{"compound": "tetragonal KLaTi2O6", "space_group": "P4/mmm", "method": "revTPSS", "computed band gap [eV]": 1.90}
{"compound": "cubic Bi2O3", "space_group": "Fd-3m", "system": "-0.5% (111) biaxial strain", "experiment": "unstrained Bi2O3 (α): band gap = 2.85 eV (indirect)", "method": "HSE06@PBE", "computed band gap [eV]": 3.84}
{"compound": "trigonal GeBi2Sb2Se7", "space_group": "P3m1", "system": "+0.5% (0001) biaxial strain", "method": "HSE06@PBE", "remark": "doubtful: the step to a band edge, which was taken from another method's bands, may not hold here", "computed band gap [eV]": 0.30}
{"compound": "tetragonal FePt2Ni", "space_group": "P4/mmm", "method": "DFT (LDA)", "computed band gap [eV]": 0.00}
{"compound": "high quartz (SiO2)", "experiment": "SiO2 (P3221): optical gap = 8.5 eV (the onset of absorption, not the exciton's peak, at 80 K, by optical absorption, on a single crystal)", "method": "DFT-r2SCAN", "computed band gap [eV]": 6.04}
{"compound": "trigonal AsGa3N4", "space_group": "P3m1", "method": "PW91", "remark": "doubtful: the gap is so narrow that the bands may be crossed or inverted", "computed band gap [eV]": 0.09}
{"compound": "monoclinic ordered Sc0.75Al0.25N", "space_group": "C2/m", "system": "[100]–[010] shear strain: +4.5%", "method": "DFT-PBE", "computed band gap [eV]": 0.33}
{"compound": "monoclinic TaWMoSi6", "space_group": "Cm", "system": "[100]–[010] shear strain: +3%", "method": "DFT-PBE", "computed band gap [eV]": 0.00}